DFT results

black phosphorus, -1.5% [100] uniaxial strain by rVV10 → volume 20.4 Å³ per atom [measured: unstrained P (Cmce): volume = 19.03 Å³/atom (293 K, diffraction)]
CuSi (Immm), at 10 GPa by GAM → density of states within about 0.2 eV of the Fermi level 0.248 states/eV per atom
Y3GaAlN5 (I4mm) by AM05 (remark: doubtful: the gap is so narrow that the bands may be inverted) → hole mass (harmonic mean over directions) 0.349 m_e
SnGeSi (P-3m1), +4.5% biaxial strain in the (0001) plane by r2SCAN → lattice constant a 4.348 Å, lattice constant c 10.08 Å, density 4.416 g/cm³, mean distance to the nearest neighbour 2.492 Å, shortest distance from Si to its first shell of neighbours 2.407 Å, longest distance from Si to its first shell of neighbours 2.595 Å
Ba₂GeO₆Sn (#4) by r2SCAN → calculated smallest direct gap 3.436 eV
kesterite Ag₂S₄SiZn by PBEsol → energy of formation -0.52 eV per atom
intermetallic Fe₃Pt₆MnNi₂ (#12) by PBEsol+SOC (remark: not the ground state) → net moment 1.30 μB per atom
intermetallic MoNi (#51) by revTPSS (remark: doubtful: it includes the strain energy of another functional's geometry) → energy of formation -0.02 eV per atom
Bi2OS2 (C2/m) by SevenNet-0+D3(BJ) (machine-learned potential) (remark: without LO-TO splitting) → top optical phonon 476 cm⁻¹
silica (#72), -3.6% [100] uniaxial strain by non-SCC DFTB (tight binding) → volume 12.4 Å³ per atom [measured: unstrained SiO2 (P3221): volume = 12.55 Å³/atom (diffraction)]
vacancy-ordered double perovskite cesium tellurium chloride (#225) by r2SCAN → volume 32.6 Å³ per atom [measured: volume = 31.69 Å³/atom (diffraction)]
CGeSi₆ (#6) by HISS → volume 17.4 Å³ per atom
Hf6Al3CN2 (C2/m) by optB88-vdW → density of states within about 0.4 eV of the Fermi level 0.320 states/eV per atom
Ba2OsBiO6 (R-3), at 6 GPa by SevenNet-l3i5+D3(BJ) (machine-learned potential) (remark: not the ground state) → lowest optical phonon at the zone centre (negative if imaginary) 63.96 cm⁻¹
CsTiO6Cl (P312), -1.2% biaxial strain in the (0001) plane by r2SCAN → lowest optical phonon at the zone centre (negative if imaginary) 39.54 cm⁻¹, mean electronic relative permittivity 3.589, long-wavelength refractive index (mean over directions) 1.895, birefringence (extraordinary less ordinary index) -0.386
Si3GeTe4I4 (P1) by r2SCAN+D3(BJ) → mean electron mass 0.22 electron masses